Simulation summary

crystal & symmetry & case & method & atomic volume [Å³ per atom] & experiment \\
\hline
SrGaGeH & P3m1 & - & r2SCAN+rVV10 & 18.9 & - \\
Y5AgTe4 & I4/m & - & DFT-r2SCAN & 28.9 & - \\
BaHgSn & P6$_3$/mmc & - & r2SCAN+rVV10 & 33.3 & volume 33.17 Å³/atom (diffraction) \\
L12 Ni$_3$Pt & - & - & DFT-r2SCAN & 11.9 & - \\
BaPd$_3$Sn & Imma & - & DFT-r2SCAN & 24.1 & - \\
Sc$_2$ZrOs$_2$Cd & P4/mmm & - & DFT-r2SCAN & 18.6 & - \\
Ba$_4$ZrNb$_9$O$_{18}$ & I4/mmm & - & DFT-r2SCAN & 13.5 & - \\
LaPtGeSi & Cmcm & spin-unpolarized & DFT-r2SCAN & 20.5 & - \\
ScSbO$_3$ & R3m & - & DFT-r2SCAN & 14.8 & - \\
Li$_3$LaAs$_2$ & P-3m1 & - & r2SCAN+rVV10 & 19.1 & - \\
La$_3$Bi$_2$Se & P-3m1 & - & DFT-r2SCAN & 34.0 & - \\
Y$_3$AuAl$_3$ & Cmcm & - & DFT-r2SCAN & 23.1 & - \\
LiV$_2$N$_3$ & Cmcm & - & DFT-r2SCAN & 10.1 & - \\
HoCuGe & P6$_3$mc & - & DFT-r2SCAN & 18.4 & - \\
GeSiTe$_3$ & P2$_1$/c & - & r2SCAN+rVV10 & 31.0 & - \\
Zr$_5$InPb$_3$ & P6$_3$/mcm & - & DFT-r2SCAN & 22.9 & - \\
ZnAlAsS & R3m & - & DFT-r2SCAN & 21.2 & - \\
Hf$_5$ZnSnSb$_2$ & Cmcm & - & DFT-r2SCAN & 20.3 & - \\
Ga$_2$C$_4$As$_2$N$_2$H$_{16}$Se$_7$ & C2/c & - & r2SCAN+rVV10 & 14.3 & - \\
BaNd$_2$ZnS$_5$ & I4/mcm & - & DFT-r2SCAN & 23.6 & volume 23.24 Å³/atom (diffraction) \\
Sc$_3$TiO$_6$ & R-3 & - & DFT-r2SCAN & 11.7 & - \\
Cu$_5$MgO$_8$ & I-4m2 & - & r2SCAN+U & 10.1 & - \\
Ca2Ta2O7 & Fd-3m & - & DFT-r2SCAN & 12.9 & volume 12.67 Å³/atom (diffraction) \\
HoCoGe$_3$ & I4mm & - & DFT-r2SCAN & 17.3 & - \\